First-principles data

crystal	space group	system	measured	theory	remark	result
cubic AlLaO₃	-	biaxial ε∥ = -2%, (001) plane	unstrained AlLaO3 (Pm-3m): volume 11.11 Å³/atom (diffraction)	GGA-PBEsol	-	atomic volume 10.4 Å3/atom
KNbO3	P4mm	+1.8% shear strain between [110] and [001]	-	vdW-DF2	doubtful	direction-averaged hole mass mh (harmonic mean) 1.650 m_0
niobium selenide Nb₂Se₃	#11	biaxial ε∥ = +1.2%, (100) plane	-	r2SCAN meta-GGA	-	longest Se–X distance (X = first-shell neighbor) 3.064 Å; ε⊥ (normal to the (100) plane) -0.720 %
Si2CN4	Aea2	+1% uniaxial strain along [010], other dimensions held	-	r2SCAN+rVV10	doubtful	direction-averaged hole mass mh (harmonic mean) 2.241 m_0
calcium lanthanum platinum silicide CaLa₃Pt₂Si₂	#6	-	-	GGA-PBEsol	-	N(E) within ~0.4 eV of EF 0.749 states/eV per atom
Br₆MgSbTl	#163	-	-	GGA-PBEsol	-	bulk modulus B 17 GPa
SmPd3B	Pm-3m	-	a = 4.156 Å (diffraction)	GGA-PBEsol	-	calculated density 10.04 g/cm3; average distance from each atom to its closest neighbor 2.327 Å; unit-cell edge length a 4.299 Å; mean distance between the palladium site and the 2 closest atoms 2.149 Å
C₄N₄NbTa₆W	#42	-1% [010] uniaxial strain	-	r2SCAN meta-GGA	-	unit-cell edge length a 5.750 Å; b-axis lattice constant 5.892 Å; unit cell dimension c 20.65 Å; calculated density 13.93 g/cm3; average distance from each atom to its closest neighbor 2.216 Å; d_min(W–first shell) 2.227 Å
C15 TaV₂	-	-	Poisson's ratio 0.375 (300 K, resonant ultrasound spectroscopy), Debye temperature 295 K (polycrystal, from elastic constants, resonant ultrasound spectroscopy)	DFT-LDA	-	polycrystalline Poisson's ratio ν (Hill average) 0.415; polycrystalline P-wave velocity 5.035 km/s; vt (polycrystal) 1.915 km/s; Debye temperature from elastic wave velocities 266.8 K
post-perovskite GeMgO₃	-	biaxial ε∥ = -2%, (100) plane	unstrained GeMgO3 (Pbca): optical gap 5.68 eV (polycrystal, 295 K, diffuse reflectance)	HSE06 hybrid DFT	-	theoretical energy gap 4.96 eV
intermetallic HfSn₂	#63	sheared by +4.5% between the [001] and [010] axes	-	r2SCAN meta-GGA	-	optical reflectivity at a wavelength of 589 nm 55.96 %; refractive index at a wavelength of 589 nm 3.938; absorption index k at 589 nm 3.374; refractive index at a wavelength of 193 nm 1.048; absorption index k at 193 nm 2.806
Ga4B3N7	R3m	-	-	PBE0	-	theoretical energy gap 4.80 eV
WTeO6	P6/mmm	+1.2% biaxial strain in the (11-20) plane	-	r2SCAN meta-GGA	-	atomic volume 14.9 Å3/atom
intermetallic FeGa₂Al₆	#189	magnetic moments in a 120° spiral	-	DFT-LDA	-	N(E) within ~0.4 eV of EF 0.354 states/eV per atom; highest spin moment of any atom 0.362 μB
hafnium niobium cobalt silicide HfNbCoSi₂	#119	-	-	PBEsol+DMFT	-	theoretical energy gap 0.00 eV
chalcopyrite AgGaS₂	-	biaxial ε∥ = +1.6%, (100) plane	-	HSE06 hybrid DFT	-	effective mass of electrons 0.19 m_0
titanium vanadium silicide Ti₂VSi₂	#127	-	-	GGA-PBEsol	-	E_f -0.77 eV atom⁻¹
ScTaCoSi2	C2/m	-	-	AM05	doubtful: it includes the strain energy of another functional's geometry	E_f -0.81 eV atom⁻¹
F₃HK₄	#221	-	-	B1WC	-	theoretical smallest direct gap 6.057 eV
Ba5BiSbO2	Cm	-	-	SevenNet-0+D3(BJ) (machine-learned potential)	-	E_f -1.71 eV atom⁻¹
L12 Cu₃Pt	-	ε = +3% along [110], all other strain components zero	-	r2SCAN meta-GGA	doubtful	⟨vF⟩ 5.786 10⁵ m/s
Ga₅N₄P	#119	biaxial ε∥ = +0.5%, (001) plane	-	WC	-	N(E) within ~0.2 eV of EF 0.044 states/eV per atom
iron titanium silicide FeTi₂Si₂	#71	sheared by +1.5% between the [001] and [010] axes	-	HSE06 hybrid DFT	-	theoretical energy gap 0.00 eV
Mg2PbHg4Te7	R3m	-	-	r2SCAN meta-GGA	doubtful: the gap is so narrow that the bands may be inverted	direction-averaged hole mass mh (harmonic mean) 0.121 m_0
Nb10Mo	C2/m	-	-	GGA-PBEsol	-	N(E) within ~0.4 eV of EF 1.277 states/eV per atom
manganese titanium fluoride MnTiF₆	#2	biaxial ε∥ = -3%, (010) plane	-	r2SCAN meta-GGA	-	magnetization M 0.00 μB/atom
intermetallic Ni₇Zn₃	#12	-	-	DFT-LDA	-	theoretical energy gap 0.00 eV
intermetallic WCu₃	#59	same cell size and shape as TiCu₃	-	GGA-PBEsol	-	average distance from each atom to its closest neighbor 2.512 Å; mean distance between the tungsten site and the 12 closest atoms 2.610 Å
Pb₃STe₃Zn	#160	-	-	DFT-LDA	-	direction-averaged hole mass mh (harmonic mean) 0.368 m_0; C11 46.96 GPa; C12 22.94 GPa; C13 22.57 GPa; C33 71.45 GPa
intermetallic TaAg₂	#71	-	-	PBEsol+SOC	doubtful	N(E) within ~0.2 eV of EF 0.413 states/eV per atom
intermetallic FeCo₈	#139	-1% [100] uniaxial strain	-	PET-OMat-S (machine-learned potential)	-	energy difference ΔE with respect to the unstrained lattice 0.826 meV/atom; σ_uniaxial (tensile > 0) -2.457 GPa
francium platinum fluoride Fr₂PtF₅	#123	-	-	OFR2	doubtful: it includes the strain energy of another functional's geometry	E_f -2.07 eV atom⁻¹